DFT results

- InGaSe3 in C2/m: HSE06+D3(BJ) computed smallest direct gap 1.497 eV, hole mass (harmonic mean over directions) 0.761 m_e
- PoGa2Se4 in I4/m: mBEEF computed smallest direct gap 2.093 eV
- trigonal MgTlO6I(11-20) in P312, 10.4 Å film: HSE06 computed smallest direct gap 2.052 eV
- hexagonal Ge5Si(10-10) in P-62m, 11.9 Å film, hydrogen-capped: HSEsol computed smallest direct gap 1.757 eV
- Li4UO5 in I4/m, (110) surface, 18.9 Å film: HSE06 computed smallest direct gap 4.109 eV
- orthorhombic PbSn2Te3(100) in Immm, 4.5 Å film: HSE06 computed smallest direct gap 1.400 eV
- rhombohedral Ga4AlP3As2(11-20) in R3m, 5.9 Å film: HISS+SOC computed smallest direct gap 1.387 eV
- monoclinic ordered Ba0.2Sr0.8O(010) in C2/m, 3.7 Å film: PBEsol computed smallest direct gap 1.990 eV
- orthorhombic cadmium(II) telluride in Pnma: PBEsol computed smallest direct gap 0.405 eV [experiment: CdTe (zincblende, F-43m): band gap = 1.43 eV (298 K)]
- orthorhombic ytterbium dibromide(010) in Pbcn, 8.1 Å film: HSE12s computed smallest direct gap 4.033 eV
- tetragonal Cs5AuBr4(110) in I4/mmm, 14.4 Å film: r2SCAN computed smallest direct gap 3.330 eV
- orthorhombic CdSn7O8 in Pmm2, freestanding sheet, 2 layers: HSE06 computed smallest direct gap 0.724 eV
- monoclinic PbCdOCl2(010) in P2_1/c, 12.1 Å film: TASK computed smallest direct gap 4.887 eV
- rhombohedral MgHg2ZnTe4(11-20) in R3m, 4.5 Å film: HSE06 computed smallest direct gap 2.547 eV
- scheelite-type calcium molybdenum oxide(101), 4.7 Å film: HSE06 computed smallest direct gap 6.112 eV [experiment: bulk CaMoO4 (I41/a): band gap = 3.87 eV (powder, optical band gap)]
- tetragonal silver aluminium diselenide in P4_2/m: HSE06 computed smallest direct gap 3.675 eV [experiment: AgAlSe2 (I-42d): band gap = 2.55 eV]
- monoclinic ordered ZrS1.75Se0.25 in Cm, freestanding sheet, 2 layers: r2SCAN computed smallest direct gap 1.288 eV
- monoclinic calcium pyroselenite in C2/c: rev-vdW-DF2 computed smallest direct gap 3.828 eV
- orthorhombic GaAlAsSb(010) in Pmc2_1, 21.6 Å film: HSE06 computed smallest direct gap 0.889 eV
- Cs2KI3, (11-20)-cut slab, about 10 Å thick ({110} on the underlying cubic axes), with Tl for the outermost Cs: r2SCAN computed smallest direct gap 3.553 eV
- Pt3TeSe5 in R3, sheet, 2 layers: HSE06+D3(BJ) computed smallest direct gap 0.883 eV
- monoclinic barium dicarbide(010) in C2/c, 4.7 Å film: r2SCAN computed smallest direct gap 3.336 eV
- tetragonal Rb2MgCl2I2(100) in I4/mmm, 12.7 Å film: HISS+SOC computed smallest direct gap 4.404 eV
- orthorhombic Cu2HgSiSe2Te2(110) in Fmm2, 11.8 Å film: PBEsol (remark: doubtful: the gap is so narrow that the bands may be crossed or inverted) computed smallest direct gap 0.107 eV